Calculated properties

SrCaB12O8N8 [C2] was studied in Slack's formula on r2SCAN's elastic constants, where its lattice thermal conductivity at 300 K by Slack's formula equals 1.8 W/(m K).

Within r2SCAN with the gap of HSE06, with independent particles, Sn3WO6 [P2_1/m] (gap: HSE06, wavelength: 193, period: 100, width: 30, height: 150) is found to have a film's refractive index n at 193 nm of 2.34 and a film's extinction coefficient k at 193 nm of 1.18.

Experimentally, CuFeS2 (I-42d) has a bulk modulus of 77 GPa (chalcopyrite, tetragonal, 300 K, high-pressure powder neutron diffraction). chalcopyrite CuFeS2 was studied in r2SCAN, where its bulk modulus equals 83 GPa.

Ta2WMo3N2 [P4mm] (spin-orbit: if heavy) was studied in the Boltzmann equation for a metal (on r2SCAN's electron-phonon coupling, with PBEsol's spin-orbit correction), where its phonon-limited resistivity at 300 K in r2SCAN, with any correction for spin-orbit coupling equals 13.64 μΩ cm, its phonon-limited resistivity at 300 K along the best direction equals 9.67 μΩ cm, its ratio of the highest to the lowest resistivity by direction equals 7.90, its mean free path of electrons at 300 K in r2SCAN, with any correction for spin-orbit coupling equals 18.9 nm, its Drude lifetime of the electrons at 300 K in r2SCAN, with any correction for spin-orbit coupling equals 16.9 fs and its resistivity at 300 K of a square wire 8 nm wide in r2SCAN, with any correction for spin-orbit coupling equals 28.2 μΩ cm.